Simulation summary

Compound & Space group & Case & Method & Volume [Å³/atom] & experiment \\
\hline
monoclinic Cd₂Sn₂SbAs₃ & C2, #5 & - & r2SCAN+rVV10 & 29.5 & - \\
tetragonal Mg₃Si₂ & P4/mbm, #127 & - & r²SCAN & 19.0 & - \\
tetragonal SrCdSi₂P₄ & I4̄, #82 & - & r²SCAN & 22.1 & - \\
Ca2Cu2HfS5 & C2/m & - & HSE & 19.6 & - \\
triclinic PbAuO₂ & P1̄, #2 & - & vdW-DF-cx & 16.8 & - \\
tetragonal La₁₆TiCu₁₅Sb₃₂ & I4̄2m, #121 & - & r2SCAN+rVV10 & 24.9 & - \\
rhombohedral ScBr & R3̄m, #166 & - & r2SCAN+D4 & 26.1 & - \\
PrSc15In16S48 & P1 & - & HSE06+D3 & 22.6 & - \\
Sc2CdO & R-3m & - & r²SCAN & 16.6 & - \\
Hf4AlSi & P4/mcc & - & r²SCAN & 19.4 & - \\
rhombohedral MgHgO₂ & R3̄m, #166 & - & r2SCAN+rVV10 & 11.7 & - \\
YNi5Zn7 & Imm2 & - & r²SCAN & 13.4 & - \\
orthorhombic MnSn₂O₆ & Pbcn, #60 & - & r2SCAN+U+rVV10 & 10.8 & - \\
rhombohedral LaSc₂Cu₉ & R3̄m, #166 & - & r²SCAN & 15.1 & - \\
Ta2VO6 & P42/mnm & - & r²SCAN & 11.5 & volume = 11.05 Å³/atom (diffraction) \\
monoclinic Ca₂NdNbO₆ & Pc, #7 & - & HSE & 13.4 & - \\
CdSb-type ZnSb & - & - & r2SCAN+rVV10 & 24.0 & volume = 24.41 Å³/atom (diffraction) \\
Ca3Al2N4 & P212121 & - & r²SCAN & 13.6 & volume = 13.71 Å³/atom (293 K, diffraction) \\
rhombohedral Y₆TeO₁₂ & R3̄, #148 & - & r²SCAN & 13.6 & - \\
BeAl2SiN4 & I-42m & - & r2SCAN+rVV10 & 9.4 & - \\
LuGa24Al7N32 & P1 & - & r2SCANh & 11.2 & - \\
Sr2ScGaO5 & Ima2 & - & r2SCAN+rVV10 & 14.1 & - \\
orthorhombic Ca₃Cu₃Ga₈ & Immm, #71 & - & r2SCAN+rVV10 & 17.6 & - \\
tetragonal AgCd₂GaS₄ & I4̄2m, #121 & - & HSE & 23.6 & AgCd2GaS4 (Pmn21): volume = 23.30 Å³/atom (293 K, diffraction) \\
triclinic Ga₂₇Sb₂₆N & P1, #1 & - & HSE & 28.0 & - \\
rhombohedral Sm₂(CN₂)₃ & R3̄c, #167 & non-spin-polarized & r2SCAN+rVV10 & 17.3 & - \\
orthorhombic HfNb₂C₂ & Immm, #71 & - & r2SCAN+rVV10 & 13.8 & - \\
CdIn2SnAs4 & I-42m & - & r2SCAN+rVV10 & 28.1 & - \\
monoclinic BeSnAsP & Cc, #9 & - & r2SCAN+rVV10 & 20.8 & - \\
orthorhombic Ba₂ZnAs₂ & Ibam, #72 & - & r²SCAN & 30.8 & volume = 30.14 Å³/atom (200 K, diffraction) \\
triclinic Ag₁₆Hg₈CrSi₇O₃₂ & P1, #1 & - & r²SCAN & 14.3 & - \\
Fe2As & P4/nmm & - & r²SCAN & 14.0 & volume = 13.10 Å³/atom (diffraction) \\